crystal & space group & functional & volume per atom [Å^3/atom] & experiment \\
\hline
Cu2HgSiTe3S & #8 & r2SCAN meta-GGA & 25.6 & - \\
tetragonal BaCN2 & - & HSE06 hybrid DFT & 16.4 & - \\
Sc4TiN4 & #166 & r2SCAN meta-GGA & 12.4 & - \\
Pd6Au5Bi & Immm & r2SCAN meta-GGA & 16.8 & - \\
Na2BaHg2O4 & #125 & r2SCAN meta-GGA & 19.4 & - \\
La27RuIr17 & #1 & r2SCAN meta-GGA & 26.6 & - \\
CsNaSn & #164 & rev-vdW-DF2 & 50.7 & - \\
BaNiTeO6 & P312 & r2SCANh & 14.2 & - \\
SnC2O4 & C2/c & r2SCAN+rVV10 & 13.3 & - \\
Gd2Ni3Si & #194 & r2SCAN meta-GGA & 15.6 & - \\
MnGaGe & P4/nmm & r2SCAN meta-GGA & 16.2 & - \\
Th2Al & #140 & r2SCAN+rVV10 & 27.9 & - \\
ZnNiPt2O6 & #65 & r2SCAN meta-GGA & 10.6 & - \\
Ba3V4O13 & #15 & r2SCAN meta-GGA & 16.9 & volume 16.68 Å³/atom (diffraction) \\
PdSeO4 & #15 & optB86b-vdW & 15.0 & - \\
GdAg3Te3 & #148 & r2SCAN+rVV10 & 27.3 & - \\